Compound; Symmetry; System; Method; Remark; Result; observed
NaLiTaNbSe6; R3; -; DFT (PBE); -; me* 0.41 m0; -
Tl8C4Te2SeS; R3m; biaxially strained by +2% in the (11-20) plane; DFT (PBEsol); -; volume 25.6 Å^3/atom; -
HfPtSi; F-43m; -; LAK; -; volume 18.9 Å^3/atom; HfPtSi (Pnma): volume = 15.91 Å³/atom (diffraction)
ZrWNbC3; P3m1; -; DFT (PBE); -; calculated band gap 0.00 eV; -
GeSi2; I-4m2; +2% uniaxial strain along [001]; DFT (PBE); -; "lattice parameter along the a axis 3.910 angstrom; lattice constant c 16.96 angstrom; density 3.299 g/cc; nearest-neighbor distance averaged over all atoms 2.405 angstrom; d_min(Si–first shell) 2.388 angstrom; longest Si bond length in the first coordination shell 2.427 angstrom"; -
BaCaTiNbO6; P4mm; at 15 GPa; PET-MAD-S 1.6 (machine-learned potential); -; volume 11.8 Å^3/atom; -
half-Heusler TiNiSn; -; -; PW91; -; calculated minimum direct energy gap 1.205 eV; -
ordered Zr0.25Ti0.75O2; P-4m2; biaxially strained by -2.4% in the (110) plane; GFN1-xTB (tight binding); doubtful; hole eff. mass (directional harmonic avg.) 1.270 m0; -
ordered Ga0.375Al0.625As; P3m1; biaxially strained by +2.4% in the (11-20) plane; DFT-LDA; -; me* 0.07 m0; -
ZrCo2; Fd-3m; biaxially strained by +1% in the (001) plane; DFT (r2SCAN); -; volume 13.5 Å^3/atom; unstrained ZrCo2 (Fd-3m): volume = 13.89 Å³/atom (diffraction)
ordered AlSe0.5S0.5; -; sheet, lattice parameters set to Ga2SeS values; PET-OMAD-S (machine-learned potential); without LO-TO splitting; highest phonon wavenumber at q = 0 (without LO–TO splitting) 466 1/cm; -
LiBO2; I-42d; -0.5% uniaxial strain along [001]; HSE06@PBE; -; calculated minimum direct energy gap 9.285 eV; unstrained LiBO2 (P21/c): optical gap = 7.56 eV (vacuum-UV transmission cutoff)
15R-SiC; R3m; -; MEAM (force field); -; volume 10.4 Å^3/atom; SiC (P3m1): volume = 10.34 Å³/atom (diffraction)
rhodochrosite (MnCO3); R-3c; -; DFT (PBE); not the ground state; net magnetization 1.00 μB/atom; -
ZrCo6Ge3Si3; P-6m2; at 3 GPa; DFT (r2SCAN); -; ΔV/V0 -1.451 %; -
HfSO4; -; sheet; PW91; -; electron affinity (EA) 4.75 eV; -